W3GaC2 (space group P6_3/mmc, #194) was studied in HSE03, where its average DOS within approximately ±0.4 eV of the Fermi level equals 0.517 states/eV per atom.

Within AM05, HfV3O8 (space group C2/m) is found to have a magnetization M of 0.2 μ_B/atom.

MgCd2Hg2Se5 (space group I-4m2, #119) was studied in r2SCAN, where its calculated bandgap equals 0.5 eV.

C10H10Br4 (space group P2_1/c, #14) (under 6 GPa pressure) was studied in LDA, where its calculated bandgap equals 2.4 eV.

Within PBEsol+D3, BaAg2SiSe2Te2 (space group Fmm2, #42) (+3% uniaxial deformation along [001]) is found to have a calculated minimum direct energy gap of 0.729 eV.

Al3SiCP2N (space group Cm, #8) was studied in HSE06, where its density equals 2.791 g cm⁻³, its average nearest-neighbor distance ⟨dNN⟩ equals 2.047 angstrom, its a-axis length equals 11.29 angstrom, its lattice parameter b equals 6.861 angstrom, its lattice constant c equals 8.262 angstrom and its interaxial angle β in the conventional cell equals 132.9 degrees.

UNi2P2 (space group I4/mmm, #139) (+0.75% uniaxial deformation along [110]) was studied in HSE06, where its average DOS within approximately ±0.2 eV of the Fermi level equals 0.308 states/eV per atom, its spin polarization near EF equals 17.78 % and its largest local magnetic moment (spin contribution) equals 2.025 μ_B.

Within r2SCAN, CsLuZnF6 (space group P312, #149) (remark: doubtful) is found to have a hole effective mass (harmonic mean over directions) of 7.228 mₑ.

Within SevenNet-0 (machine-learned potential), WRu2Ni3Al4 (space group P4mm) is found to have an average volume per atom of 13 A^3/atom.

Ag3Cu4 (space group I4/mmm, #139) was studied in EAM (force field) (remark: doubtful: it relaxed to a cell whose proportions differ from the given one's by over 8%), where its lowest Γ-point phonon frequency excluding acoustic modes (imaginary reported as negative) equals 63.59 cm⁻¹.

CdHg2ZnS4 (space group P3m1, #156) was studied in AM05, where its average volume per atom equals 24 A^3/atom.

Within rSCAN, ScSi2 (space group Fm-3m) is found to have a calculated bandgap of 0.0 eV.

Within SOGGA, C14H10 (space group P2_1, #4) (remark: doubtful) is found to have an average electron effective mass of 3.17 mₑ.

Within PET-OMat-S (machine-learned potential), Ag5In2Sn2 (space group P-3m1) (at 0.5 GPa) is found to have an average volume per atom of 22 A^3/atom.

YCdAsO (space group P4/nmm, #129) (lattice parameters set to YZnAsO values) was studied in HSE06, where its average electron effective mass equals 0.87 mₑ.

Within HSE12s, CrB (space group Cmcm, #63) (strained +4.5% in shear between [001] and [010]) is found to have an average DOS within approximately ±0.2 eV of the Fermi level of 0.423 states/eV per atom, a mean Fermi velocity ⟨vF⟩ of 4.935 10⁵ m/s, a ΔE vs. the undeformed cell of 12.05 meV atom⁻¹ and a shear stress component of 10.76 GPa.

Within DD-RSH-CAM, InAl4PAs4 (space group R3m, #160) is found to have a calculated bandgap of 1.7 eV.

Mg4PdAu2 (space group R-3m) was studied in BEEF-vdW, where its average volume per atom equals 20 A^3/atom.

URe2 (space group P63/mmc) (+3% uniaxial strain along [0001]) was studied in r2SCAN+SOC, where its average DOS within approximately ±0.4 eV of the Fermi level equals 1.676 states/eV per atom.

IrPd2Ge4 (space group P-1, #2) (+1% uniaxial deformation along [001]) was studied in r2SCAN, where its average DOS within approximately ±0.2 eV of the Fermi level equals 0.312 states/eV per atom, its ΔE vs. the undeformed cell equals 0.913 meV atom⁻¹ and its uniaxial stress (+ tensile, − compressive) equals 1.427 GPa.

As measured, SO2 (Aea2) has a volume of 18.45 Å³/atom (143 K, diffraction). Within LDA, SO2 (space group P4_2/mnm, #136) is found to have an average volume per atom of 10 A^3/atom.

Within HSE06, MoIrNi (space group P21/m) (-1% biaxial strain in the (001) plane) is found to have an average volume per atom of 13 A^3/atom.

Within PBEsol, ScMoN2 (space group Pmm2, #25) is found to have an average volume per atom of 10 A^3/atom.

Sn2PtS3Se3 (space group P3m1, #156) (-0.5% uniaxial deformation along [1-100]) was studied in rev-vdW-DF2, where its calculated bandgap equals 0.0 eV.